Computed values

SbPSe (space group P4/nmm, No. 129); PBEsol+SOC; mean density of states in a window of roughly ±0.2 eV centred on E$_{F}$: 0.456 states/eV per atom
Mn$_{5}$In (space group Cmmm, No. 65), under uniaxial strain of +2% in the [010] direction; DFT-PBEsol; V/N: 12.4 Å³ per atom
HfCo$_{2}$Ni$_{2}$Ga$_{3}$ (space group P$\bar{4}$m2, No. 115); DFT-PBEsol; formation energy: -0.43 eV atom⁻¹
Sc$_{2}$Rh$_{4}$ZnAl (space group P4/mmm, No. 123); DFT-HSE06; mean density of states in a window of roughly ±0.2 eV centred on E$_{F}$: 0.251 states/eV per atom
Ni$_{6}$CuAgGa$_{4}$ (space group I4/mmm, No. 139), (100)-plane biaxial strain: +2%; DFT-PBEsol; mean density of states in a window of roughly ±0.4 eV centred on E$_{F}$: 0.514 states/eV per atom; E(ε) − E(0): 8.012 meV/atom; average in-plane stress (tensile positive): 5.049 GPa
LiAgHgSnS$_{3}$Te (space group Cc, No. 9); DFT-HSE06 (remark: doubtful: it includes the strain energy of another functional's geometry); energy difference ΔE with respect to the P1 ordered configuration: 70.55 meV/atom
Ga$_{2}$Al$_{3}$N$_{5}$ (space group Imm2, No. 44), strained +6.75% in shear between [001] and [100]; DFT-PBEsol; hole effective mass (harmonic mean over directions): 0.592 m_0; E(ε) − E(0): 25.64 meV/atom; shearing stress (τ): 11.23 GPa
CsRbNiC$_{2}$ (space group P$\bar{6}$m2, No. 187); HISS+SOC (remark: without LO-TO splitting); highest phonon wavenumber at q = 0 (without LO–TO splitting): 1904 cm^-1
YMnTiSn2 (space group I-4m2); AM05 (remark: doubtful: it includes the strain energy of another functional's geometry); formation energy: -0.26 eV atom⁻¹
rock-salt ThN (space group Fm-3m); rVV10; V/N: 17.8 Å³ per atom; vs measured: volume = 17.07 Å³/atom (diffraction)
RuRh2Al3 (space group P-3m1); DFT-PBEsol; mean density of states in a window of roughly ±0.2 eV centred on E$_{F}$: 0.195 states/eV per atom; Hill shear modulus: 127.4 GPa; polycrystalline Young's modulus (Hill): 319.7 GPa; second-order elastic constant C$_{11}$: 386.9 GPa; second-order elastic constant C$_{12}$: 132.0 GPa; second-order elastic constant C$_{13}$: 131.7 GPa
tin(IV) oxide (space group Pbca, No. 61); DFT-r2SCAN; formation energy: -1.84 eV atom⁻¹; vs measured: SnO2 (rutile, P42/mnm): formation enthalpy = -138.8 kcal/mol
TaSi$_{2}$C$_{3}$ (space group P3m1, No. 156); r2SCAN+rVV10; V/N: 11.0 Å³ per atom
MgHfPtZn (space group P4$_{2}$/mmc, No. 131), (001)-plane biaxial strain: +1.2%; LDA (VWN); mean density of states in a window of roughly ±0.2 eV centred on E$_{F}$: 0.469 states/eV per atom
CdHg$_{2}$ZnTe$_{4}$ (space group P$\bar{4}$m2, No. 115); DFT-r2SCAN; V/N: 33.6 Å³ per atom
HfTiPd6 (space group P4/mmm); DFT-r2SCAN (remark: doubtful: the average over energy may be far from the value at the Fermi level itself, and can even change the other way); mean density of states in a window of roughly ±0.4 eV centred on E$_{F}$: 0.616 states/eV per atom
ScNi$_{2}$TaO$_{6}$ (space group R3, No. 146); DFT-r2SCAN; Hill shear modulus: 81.87 GPa; polycrystalline Young's modulus (Hill): 215.2 GPa; second-order elastic constant C$_{11}$: 302.5 GPa; second-order elastic constant C$_{12}$: 143.6 GPa; second-order elastic constant C$_{13}$: 140.6 GPa
W$_{5}$CoRu$_{5}$Pt (space group Imm2, No. 44); DFT (LDA); mean density of states in a window of roughly ±0.4 eV centred on E$_{F}$: 0.874 states/eV per atom
Ga$_{2}$SeS (space group P2/m, No. 10), +1% strain along the [010] axis, no transverse cell relaxation; PBE0; calculated minimum direct band gap: 3.085 eV
K$_{2}$BaSiSe$_{4}$ (space group I$\bar{4}$2m, No. 121); HSEsol; calculated minimum direct band gap: 3.301 eV
LiCd$_{2}$GaSe$_{3}$S (space group Cm, No. 8), Cm ordering, 50% unlike pairs; DFT-PBEsol; formation energy: -0.72 eV atom⁻¹
Co$_{8}$BC$_{3}$ (space group C2/m, No. 12), non-spin-polarized; HSE12; mean density of states in a window of roughly ±0.4 eV centred on E$_{F}$: 0.418 states/eV per atom
K2LaNb5O15 (space group P4/mbm), -3.6% biaxial strain in the (001) plane; AM05; calculated minimum direct band gap: 2.093 eV
Nb$_{3}$Al$_{2}$Mo$_{4}$ (space group P$\bar{3}$m1, No. 164), under uniaxial strain of -1.5% in the [1$\bar{1}$00] direction; PET-MAD-S 1.6 (machine-learned potential); E(ε) − E(0): 2.390 meV/atom; σ (uniaxial, tension positive): -3.199 GPa